triclinic Si6BiGe5 (#1) (far pair) was studied in DFT-PBEsol, where its unit cell dimension a equals 5.275 Å, its unit-cell edge length b equals 7.729 Å, its c-axis lattice parameter equals 14.91 Å and its shortest Bi–Bi distance equals 7.204 Å.

Within WC, monoclinic In3PAsSb (#8) (remark: doubtful: it includes the strain energy of another functional's geometry) is found to have a ΔEf of -0.15 eV atom⁻¹.

Neutral cobalt on the zinc site (Co_Zn) (site 1 of 3) in gamma-brass Zn11Co2 (26-atom cell) was studied in DFT-PBEsol, where its density of states within about 0.4 eV of the Fermi energy equals 0.490 states/eV per atom, its near-EF spin polarization equals -19.23 % and its largest local spin magnetic moment μ_spin equals 0.906 μB.

The (11-20) surface of rhombohedral Si3C (#160) (9.9 Å film) was studied in DFT (LDA), where its work function φ equals 4.80 eV.

rhombohedral GaScF6 (#148) was studied in DFT-PBE, where its ΔEf equals -3.28 eV atom⁻¹.

Within DFT-r2SCAN, the (001) surface of orthorhombic Al2Ti (#63) (9.4 Å film) is found to have a work function φ of 4.25 eV.

Ag substituting for Au (next to 2 Au, 3 In and 4 Sn) in Au4In3Sn (Pmm2) (25% Ag) was studied in DFT-PBE, where its unit cell dimension a equals 3.766 Å, its unit-cell edge length b equals 4.383 Å, its c-axis lattice parameter equals 10.72 Å, its average distance from the dopant site to its 9 nearest neighbors equals 2.978 Å and its volume change per atom equals 0.029 %.

CdPt3 (Pm-3m) was studied in DFT-PBEsol, where its density of states within about 0.2 eV of the Fermi energy equals 0.904 states/eV per atom and its average Fermi velocity equals 4.376 10⁵ m/s.

Within DFT (LDA), a neutral Ga vacancy in ScZnGaO4 (R3m) (28-atom cell) is found to have a mean radial displacement of the defect's first coordination shell (positive outward) of 0.214 Å and a largest displacement magnitude among host-lattice atoms of 0.803 Å.

The (100) surface of rutile hafnium oxide (12.1 Å film) was studied in MACE-MPA-0 (machine-learned potential), where its surface energy γ equals 1.12 J/m².

The (10-10) surface of zinc oxide (8.4 Å film) was studied in RPBE+D3, where its E_vac − E_CBM equals 4.50 eV. Measurements on the (10-10) surface of ZnO (P63mc) find an electron affinity of 4.6 eV ((10-10) face).

Within DFT (LDA), a (110) film of TiRu (about 9 Å thick) is found to have a work function φ of 4.85 eV.

The (110) surface of tetragonal ordered W0.25Mo0.75 (#123) (8.9 Å film) was studied in DFT-PBEsol, where its density of states within about 0.2 eV of the Fermi energy equals 0.815 states/eV per atom.

Within DFT-r2SCAN, a copper-on-magnesium substitution (Cu_Mg) in trigonal ordered Mg0.25Zn0.75O (#156) (1 in 4) is found to have a total spin moment per cell of 1 μB and a largest local spin magnetic moment μ_spin of 0.683 μB.

Within SevenNet-0 (machine-learned potential), the (001) surface of rutile MgF2 (P42/mnm) (9.3 Å film) is found to have a surface energy γ of 0.96 J/m².

Within DFT-PBE, the (010) surface of orthorhombic NiPtV (#44) (3.7 Å film) is found to have a work function φ of 4.64 eV.

A neutral Sb vacancy in Sb2Se2Te (R-3m) (35-atom cell, from the pure elements) was studied in PET-MAD-S 1.6+D3(BJ) (machine-learned potential), where its formation enthalpy equals 1.04 eV.

Within DFT-PBE, rhombohedral Ta3TiC3 (#160) (remark: doubtful: it includes the strain energy of another functional's geometry) is found to have a ΔEf of -0.69 eV atom⁻¹.

Within DFT (LDA), the (0001) surface of hexagonal SnMn3 (#194) (4.3 Å film) is found to have a work function φ of 4.26 eV.

Within DFT-PBE, the (100) surface of orthorhombic ordered SnS0.5Se0.5 (#31) (8.2 Å film) is found to have an E_vac − E_CBM of 4.11 eV.

Within DFT-PBEsol, neutral zirconium on the titanium site (Zr_Ti) (site 1 of 2) in monoclinic ordered Hf0.25Zr0.25Ti0.5O2 (#6) (24-atom cell) is found to have a mean radial displacement of the defect's first coordination shell (positive outward) of 0.105 Å and a largest displacement magnitude among host-lattice atoms of 0.391 Å.

monoclinic NbTaO5 (#11) was studied in HSE06@PBE, where its calculated band gap equals 4.04 eV.

A neutral sulfur-site vacancy (V_S) (site 7 of 7) in monoclinic ordered NbWS3.5Se0.5 (#6) (24-atom cell) was studied in PBE+D3(BJ) (remark: doubtful), where its density of states within about 0.4 eV of the Fermi energy equals 0.494 states/eV per atom.

The (100) surface of tetragonal AlGa2As3 (#119) (8.1 Å film) was studied in LAK (remark: doubtful: it includes the strain energy of another functional's geometry), where its surface energy γ equals 0.77 J/m².